Q: What does DFT (PBE) give for Ta2MoN3 (tantalum molybdenum nitride) (P-62m, no. 189)?
A: The formation energy is -0.90 eV/atom.

Q: What does SevenNet-0 (machine-learned potential) give for cubic perovskite CsCdBr3 (Pm-3m)?
A: The formation energy is -1.36 eV/atom.
As measured, CsCdBr3 (P63/mmc) has a formation enthalpy of -743 kJ/mol, or -1.54 eV/atom (powder, 298.1 K, solution calorimetry).

Task: estimate the DFT (PBEsol) result for ScInO3 (scandium indium oxide) (R32, no. 155) (R32 chemical order, 88% hetero-pairs).
Answer: formation energy -2.62 eV/atom

Q: What does MACE-MPA-0 (machine-learned potential) give for MoNbN2 (molybdenum niobium nitride) (P3m1, no. 156)?
A: The formation energy is -0.53 eV/atom.

Task: estimate the DFT (PBE) result for the Ba-Au-Bi compound BaAu4Bi2 (R-3m, no. 166).
Answer: formation energy -0.26 eV/atom

Task: estimate the r2SCAN meta-GGA result for the Ag-In-Sn compound Ag5In3Sn4 (Pmm2, no. 25) (remark: doubtful: it includes the strain energy of another functional's geometry).
Answer: formation energy 0.12 eV/atom

Task: estimate the r2SCAN meta-GGA result for Hf3PtSi4 (hafnium platinum silicide) (Pm, no. 6) (remark: doubtful: it includes the strain energy of another functional's geometry).
Answer: formation energy -0.62 eV/atom

Task: estimate the DFT (PBE) result for the Ti-Pd-Cd compound TiPd2Cd (P4/mmm, no. 123).
Answer: formation energy -0.50 eV/atom

Task: estimate the DFT (PBE) result for Hf5CN4 (R-3m, no. 166) (remark: doubtful: it includes the strain energy of another functional's geometry).
Answer: formation energy -1.70 eV/atom

Task: estimate the DFT-LDA result for the Co-Ni-Cu compound Co2NiCu (I4/mmm, no. 139) (remark: doubtful: it includes the strain energy of another functional's geometry).
Answer: formation energy 0.12 eV/atom

Q: What does MACE-MPA-0 (machine-learned potential) give for ordered BaZr0.5Ti0.5O3 (Pmm2, no. 25)?
A: The formation energy is -3.30 eV/atom.

Q: What does WC give for ScAlN2 (R-3m)?
A: The formation energy is -1.64 eV/atom.